How well do first-principles methods describe α-Tb2Si2O7?

Volume: experiment: 12.14 Å³/atom (diffraction) | calculated: DFT-r2SCAN 12.04 Å³/atom